Calculated properties

When ClHIn (space group I4/mmm, no. 139) (under 6 GPa) is calculated with hybrid DFT (HSE06), the calculated band gap is 2.7 eV.
When Li2NiO2 (space group R-3m, no. 166) is calculated with DFT-PBEsol, the volume is 10 Å³/atom. In the lab, Li2NiO2 (Immm) shows a volume of 9.39 Å³/atom (diffraction).
When Au3Ti2 (space group C2/m, no. 12) is calculated with hybrid DFT (HSE06) (remark: doubtful), the formation energy is -0.4 eV/atom.
We ran hybrid DFT (HSE06) on BaN2Se2Sr4 (space group C2/m, no. 12) (remark: without LO-TO splitting) and found that its highest zone-center phonon frequency is 378 cm-1.
We ran rSCAN on In6Zr (space group Fm-3m, no. 225) and found that its density of states within about 0.2 eV of the Fermi level is 0.501 states/eV per atom.
When TiSi3C4 (space group Amm2) is calculated with PET-OMAD-S (machine-learned potential), the formation energy is -0.1 eV/atom.
We ran DD-r2SCANH on CdI2-type silicon disulfide (shear strain of +3.6% between the [11-20] and [0001] directions) and found that its calculated band gap is 2.5 eV.
When W2SeSTe2 (space group Pm) is calculated with hybrid DFT (HSE06), the calculated band gap is 0.9 eV.
When ZrSHCl (space group R3m) (-2.4% uniaxial strain along [1-100]) is calculated with rVV10, the volume is 17 Å³/atom.
We ran OFR2 on monoclinic Ba2BiO6Ta and found that its formation energy is -2.7 eV/atom.
We ran SCAN+rVV10 on MnFeAgAl3 (space group I4/mmm) (remark: doubtful: the cell isn't fully relaxed) and found that its formation energy is -0.3 eV/atom.
We ran DFT (r2SCAN) on Li2Sn3Ti6Zn (space group C2/m, no. 12) and found that its bulk modulus is 97 GPa.